C2H7CoO8P (P21/c): theory against experiment

Volume. Calculations give 8.28 Å³/atom with r²SCAN+U+rVV10. Measurements give 8.55 Å³/atom (130 K, diffraction).